DFT results

Compound	Symmetry	Case	Theory	Remark	Result	experiment
hexagonal ditantalum nitride	P-31m	chlorine-on-nitrogen substitution (site 2 of 2), 1 of 9 replaced	HSE06	-	electronic density of states near the Fermi level (within about 0.4 eV) 0.353 states/eV per atom	-
Fe	R-3m	-	EAM (force field)	-	mean atomic volume 12.3 Å³/atom	Fe (Im-3m): volume = 11.78 Å³/atom (diffraction)
Ba2SrRuO6	R-3	S substituting for O, 1 in 18	HSE03	not the ground state	electronic density of states near the Fermi level (within about 0.4 eV) 0.038 states/eV per atom; electron spin polarization in an energy window around E_F 47.24 %; net spin magnetic moment per cell 6 Bohr magnetons; highest spin magnetic moment among all atomic sites 1.180 Bohr magnetons	-
TaCuGe(001) surface	Pnma	t_film = 11.1 Å	PBEsol	-	work function φ 4.31 eV	-
Ta3W3Mo	R3m	neutral Ta vacancy (next to 2 Ta and 6 W), 28-atom cell	r2SCAN	-	mean outward relaxation of the nearest neighbours around the defect -0.076 Å; greatest distance moved by any host atom 0.122 Å	-
In2HfO5	Cmcm	(001) surface, 16.1 Å film	HSE06	-	average nearest-neighbour interatomic distance 2.036 Å; distance between the top and bottom atomic planes of the slab 14.03 Å; smallest interatomic separation 1.925 Å	-
tantalum phosphide(100) surface	I41md	t_film = 5.0 Å	HSE06	doubtful: it includes the strain energy of another functional's geometry	surface formation energy 3.12 J m-2	-
MgTi2C	R3m	(11-20) surface, 6.1 Å film	HSE06	doubtful: it includes the strain energy of another functional's geometry	surface formation energy 2.16 J m-2	-
ordered PdTeSe0.5S0.5(100) surface	P21	t_film = 6.1 Å	LDA	-	E_vac − E_CBM 4.75 eV	-
YNi2GeP	I4mm	neutral yttrium-on-nickel antisite, pure-element reservoirs, 25-atom supercell	HSE06	doubtful: it includes the strain energy of another functional's geometry	formation energy 2.48 eV	-
Sc2V2Ge2N	I4/mmm	-	HISS	doubtful: the cells may be in different spin or electronic states, so their differences needn't come from the stated change	electronic density of states near the Fermi level (within about 0.4 eV) 0.450 states/eV per atom	-
KCuTe	-	(11-20) film, about 11 Å thick (on the ordered crystal's own axes), with Na for the outermost K	HISS	-	E_vac − E_CBM 2.81 eV	-
M'-type gadolinium tantalate	-	potassium-on-gadolinium substitution, 1 of 4 replaced	PBEsol	-	a-axis length 5.167 Å; lattice constant b 5.570 Å; c lattice constant 5.415 Å; average nearest-neighbor distance at the 8-coordinate dopant site 2.595 Å; lattice volume change on a per-atom basis 3.672 %	-
triclinic CaSi2O5	-	antimony-on-silicon substitution (site 5 of 5), 1 of 8 replaced	PBEsol	-	net spin magnetic moment per cell 1 Bohr magnetons; highest spin magnetic moment among all atomic sites 0.222 Bohr magnetons	-
RhTaO4	P2/c	-	MACE-MPA-0 (machine-learned potential)	-	mean atomic volume 11.5 Å³/atom	-
Ta2W3Mo4	P-3m1	Fe substituting for Mo (next to 1 Mo, 3 Ta and 4 W), 1 in 16	r2SCAN	-	electronic density of states near the Fermi level (within about 0.4 eV) 0.439 states/eV per atom; electron spin polarization in an energy window around E_F 8.56 %; highest spin magnetic moment among all atomic sites 2.519 Bohr magnetons	-